Calculations on a 2D sheet of ZrS2 (+1% in-plane biaxial strain) with DFT-PBE yield a lattice constant a of 3.716 Å and a separation of the outermost nuclei along the surface normal of 2.866 Å.

Calculations on the point defect V_In^{0} in rock-salt InP (In-rich limit, 32-atom supercell) with PET-MAD-S 1.6 (machine-learned potential) yield a formation enthalpy of 2.70 eV.

Calculations on the (11-20) surface of HfZrN2 (P-6m2) (6.3 Å film) with DFT-PBE yield a surface energy per unit area of 2.40 J/m2.

With DFT-HSE06, we obtain for the point defect P_C in Al2CS (R3m, rhombohedral) (1 in every 16 substituted) a calculated largest eigenvalue gap in the neighborhood of the Fermi level of 1.296 eV, a calculated highest occupied to lowest unoccupied eigenvalue gap of 0.000 eV and a maximum site-projected spin moment of 0.009 μ_B.

Calculations on InAlB2Sb4 (010) (Cm, monoclinic) (6.1 Å slab) with DFT-PBEsol yield a surface energy per unit area of 0.30 J/m2.

Calculations on InGaN2 (010) (Cm, monoclinic) (5.0 Å slab) with vdW-DF2 yield an ionization energy of 5.54 eV.

With PBE+D3, we obtain for the point defect Mg_i^{0} in Mg3AsSb (Pmm2, orthorhombic) (30-atom simulation cell, with respect to the elemental phases) (remark: doubtful: it includes the strain energy of another functional's geometry) a formation enthalpy of 0.58 eV.

With DFT-PBEsol, we obtain for the point defect V_S^{0} (next to 1 Cd, 1 Mg and 2 Zn) in MgCd2ZnS4 (Pm, monoclinic) (biaxially strained by -1.2% in (001) (hexagonal {10-10}), supercell of 32 atoms, referenced to the elemental phases) a formation enthalpy of 3.34 eV.

Calculations on a neutral Se-on-Mo antisite (next to 6 Te) in MoSeTe (P-6m2) (24-atom cell, from the pure elements) with rev-vdW-DF2 yield a formation enthalpy of 2.93 eV.

With PET-OMAD-S (machine-learned potential), we obtain for NbSiC2 (11-20) (P63mc, hexagonal) (6.4 Å slab) a surface energy per unit area of 1.87 J/m2.

With DFT-PBEsol, we obtain for NbMoN2 (P-6m2) a density of electronic states g(E) within roughly 0.2 eV on either side of the Fermi level of 0.439 states/eV per atom and a Fermi velocity averaged over the Fermi surface of 4.028 10⁵ m/s.

Calculations on a sheet of 3R-WS2 (R3m) (1 layer) with PBE+D3(BJ) yield a CBM depth below vacuum of 3.76 eV.

Calculations on Ta2O5 (010) (Pmmn, orthorhombic) (6.5 Å slab) with DFT-r2SCAN yield a calculated smallest direct gap of 3.433 eV. Experiment gives bulk Ta2O5 (Amm2) a band gap of 4.0 eV (powder, diffuse reflectance).

With optB88-vdW, we obtain for Ti3MoN2 (010) (Imm2, orthorhombic) (4.1 Å slab) a work function φ of 3.39 eV.

With optB88-vdW, we obtain for Zr3CN (R3c, rhombohedral) a density of electronic states g(E) within roughly 0.4 eV on either side of the Fermi level of 0.630 states/eV per atom.

Calculations on a 2D sheet of BiSbTe3 (P2/m, monoclinic) (1 monolayer) with PBE+D3(BJ) (remark: doubtful) yield a cleaving energy of 0.41 J/m2.

With DFT (LDA), we obtain for Ir2Se3 (Pbcn, orthorhombic) (remark: doubtful: it includes the strain energy of another functional's geometry) a heat of formation of -0.28 eV per atom.

Calculations on the (110) surface of zinc-blende MgSe (F-43m) (6.3 Å film) with PBE+D3(BJ) (remark: doubtful: it includes the strain energy of another functional's geometry) yield a surface energy per unit area of 0.71 J/m2.

Calculations on a 2D sheet of GeBiSbTe4 (R3m, rhombohedral) (number of layers: 2) with TPSS yield a calculated smallest direct gap of 0.621 eV. When bulk GeBiSbTe4 (trigonal, R-3m) is measured, the band gap is 0.2 eV.

With DFT (LDA), we obtain for HfZrO4 (010) (Pc, monoclinic) (5.0 Å slab) a calculated smallest direct gap of 3.420 eV.

Calculations on the point defect V_Sb^{0} (next to 1 Ga and 3 In) in InGa2Sb3 (P3m1, trigonal) (24-atom supercell) with DFT-PBE yield an average outward displacement of the defect's nearest neighbors of -0.265 Å and a greatest distance moved by any host atom of 0.490 Å.

With MACE-MPA-0+D3(BJ) (machine-learned potential), we obtain for Zn2Sn2AsP3 (C2, monoclinic) a transverse wave speed c_T in a polycrystalline solid of 2.577 km s⁻¹ and a Debye temperature (elastic) of 301.2 K.

With BLYP, we obtain for TiNbO4 (100) (I-4m2, tetragonal) (3.9 Å slab) (remark: doubtful) a magnetic moment of 0.00 μ_B/atom.

Calculations on ilmenite-type LiNbO3 (10-11) (R-3, rhombohedral) (4.3 Å slab) with DFT-PBE yield an ionization energy of 7.10 eV.